Simulation summary

Within r²SCAN+rVV10, monoclinic ISbSe5Zr2 in C2/m (without spin polarization) is found to have a calculated density of 5.34 g/cm3 and a cohesive energy of 4.44 eV atom⁻¹.

Within HSE06, tetragonal LaO4RbTi in P4/nmm is found to have a calculated band-gap energy of 4.07 eV.

Within r²SCAN+rVV10, tetragonal Cl4Li2Sr in I-42m is found to have a net magnetization of 0.00 μ_B/atom.

SrAc2Sc2O7 in I4/mmm was studied in r2SCAN, where its volume per atom equals 14.8 Å³ per atom.

Within r2SCAN, rhombohedral rubidium hexafluorobismuthate in R-3 is found to have a calculated density of 5.07 g/cm3, an energy relative to the most stable decomposition products of -88 meV atom⁻¹ and a cohesive energy of 3.44 eV atom⁻¹.

Within r²SCAN+rVV10, rhombohedral CCl2Sc2 in R-3m is found to have a calculated density of 3.19 g/cm3, an energy relative to the most stable decomposition products of -59 meV atom⁻¹ and a cohesive energy of 5.63 eV atom⁻¹.

Within r²SCANh, trigonal BaMg2N2 in P-3m1 is found to have a volume per atom of 15.6 Å³ per atom.

triclinic CsInSn2Te6 in P1 was studied in HSEsol, where its formation energy from the elements equals -0.40 eV atom⁻¹.

Within HSEsol, BaTe in Pm-3m is found to have a volume per atom of 36.3 Å³ per atom. Experiment gives BaTe (Fm-3m) a volume of 42.62 Å³/atom (diffraction).

Within r²SCAN+D4, (H2SO4)(N3S4)(HSO4) in P1 is found to have a volume per atom of 14.2 Å³ per atom.

WPt3 in P63/mmc was studied in PBE, where its volume per atom equals 15.6 Å³ per atom.

hexagonal Au2LiSn in P63/mmc was studied in r2SCAN, where its formation energy from the elements equals -0.35 eV atom⁻¹.

orthorhombic AlAuY in Pnma was studied in PBE, where its net magnetization equals 0.00 μ_B/atom.

trigonal O6SiSrTe in P312 was studied in an optimally tuned hybrid (PBE-based), where its tuned short-range exact-exchange admixture equals 28.9 % and its spread of the Wannier function used for tuning equals 0.92 Å².

WB in Pnma was studied in PBE, where its volume per atom equals 10.5 Å³ per atom. Experiment gives WB (I41/amd) a volume of 10.27 Å³/atom (diffraction).

Within PBE, monoclinic Eu2IrLiO6 in P21/c is found to have a largest atomic magnetic moment of 6.09 μ_B, a magnetisation μ_0M of 0.96 T and an absolute spin polarisation at the Fermi level of 90 %.